r²SCAN+rVV10 gives SrMg₃In₂ (C2/m) a formation energy of -0.29 eV per atom.
r²SCAN+rVV10 gives BiGa₂S₄ (P4/nnc) a density of 4.70 g/cm³, an energy above competing phases of -27 meV/atom and a cohesive energy of 3.69 eV/atom.
r²SCAN predicts that a Ba₃O(112̄3) slab (R3̄) has a work function of 2.61 eV.
B3LYP gives Ba₇TiW₈O₃₂ (I4̄) (remark: the magnetic order is undecided) a largest atomic moment of 1.52 μB and a magnetisation of 0.03 T.
r²SCAN predicts that CaAl4 (I4/mmm) has a volume of 21.0 Å³ per atom.
RPBE predicts that a ZrCoGe(1 0 1) slab (Pnma) has an adsorption energy of H by RPBE of -0.88 eV, an adsorption energy of OH by RPBE of -1.64 eV and an adsorption energy of H less that of OH by RPBE of 0.77 eV.
r²SCAN gives NiPd5 (P4/mmm) a density of 11.44 g/cm³, an energy above competing phases of 2 meV/atom, a cohesive energy of 4.21 eV/atom and a states at Fermi level of 1.12 per eV per atom.
r²SCAN predicts that a Pr₂ErSi₂(1 1 1) slab (P4/mbm) has a surface energy of 1.26 J/m².
r²SCAN gives CaTe2O5 (P21/c) a static dielectric constant of 12.6. As measured, CaTe2O5 (phase not stated) has a static permittivity of 19.3 (ceramic, at 10 GHz).
r²SCAN predicts that Y3Tl5 (Cmcm) has a formation energy of -0.42 eV per atom.
r²SCAN predicts that CaTi₂Bi₂O (P4/mmm) has a volume of 22.3 Å³ per atom.
r²SCAN+rVV10 gives RbAgSn₃ (I4mm) a volume of 28.9 Å³ per atom.
r²SCAN+rVV10 predicts that LiAgGa₂ (I4̄m2) has a formation energy of -0.14 eV per atom.
a hybrid's calculation of manganese's light (HSE06 ΔSCF on r²SCAN+U's structure, scaled to measurement) predicts that KCdI₃ (Pnma) (ion: Mn2+) has an energy of Mn²⁺'s emission of 1.901 eV.
r²SCAN+rVV10 gives Pb₃₁FeSe₃₂ (Fmm2) a largest atomic moment of 3.42 μB, a magnetisation of 0.00 T and a lead of parallel spins over the best other order of -1 meV per magnetic atom.
r²SCAN+rVV10 gives a Cu interstitial (Cuᵢ) in Hg₂CdTe₂S (Cmc2₁) a volume that one added Cu atom takes up of 16.5 Å³ and a change of the cell's net moment with one Cu atom added of 0.00 μB.
r²SCAN+rVV10 predicts that CsI₂ (I4/mmm) has a shear modulus of 5 GPa and a Young's modulus of 12 GPa.
r²SCAN+rVV10 predicts that a BaAs₃(2 2 1̄) slab (C2/m) has a surface energy of 0.71 J/m².
r²SCAN gives Ag₂SnSe₂S (Cmc2₁) an electronic permittivity by r2SCAN of 9.41.
r²SCAN gives a Pd₃S(1 1 1) slab (Cmcm) a surface energy of 1.15 J/m².
HSE06 with spin-orbit coupling where it matters, over all directions predicts that InV₃O₉ (C2/c) has a mean electron effective mass of 4.19 electron masses.
band alignment in G0W0 (on r²SCAN's bands) gives a KAg₂AsSe₄(1 0 1) slab (I4̄2m) (atoms: as cut) an ionisation energy by G0W0 of 3.92 eV and an electron affinity by G0W0 of 3.08 eV.
r²SCAN predicts that Cs₂TiW₃O₁₂ (R3̄m) has an electronic permittivity by r2SCAN of 5.36.
r²SCAN predicts that ScZr2In (P4/mmm) (face: (1 1 1)) has a surface energy of the lowest termination of (111) of 1.29 J/m² and a work function of the lowest termination of (111) of 3.91 eV.
r²SCAN+rVV10 predicts that ordered In₀.₇₅Al₀.₂₅P (I4̄2m) has a density of 4.27 g/cm³, an energy above competing phases of 2 meV/atom and a cohesive energy of 3.68 eV/atom.
PBE0 predicts that copper(I) fluoride (Fm3̄m) (no spin) has a computed least direct gap of 1.96 eV and a density of 5.83 g/cm³.
HSEsol predicts that Mg₂ZnS₃ (Cc) has a computed band gap of 4.03 eV.
r²SCAN gives Ca₂BeSi₂O₇ (P4̄2₁m) a bulk modulus of 118 GPa.
r²SCAN gives an ordered Mg₀.₂₅Cd₀.₆₈₇₅Zn₀.₀₆₂₅Te(1 1 0) slab (I4̄2m) a surface energy of 0.30 J/m².
r²SCAN gives the (130) surface of Zr4BN2 (Cmcm) (remark: on (130), with the saddle 0.77 eV below the gas) a barrier to splitting gaseous H2O in r2SCAN of 0.00 eV.
HSE gives BaY2F8 (C2/m) a computed least direct gap of 9.62 eV.
r²SCAN predicts that a SrRu₂B₂(0 0 1) slab (I4/mmm) has a work function of 1.81 eV.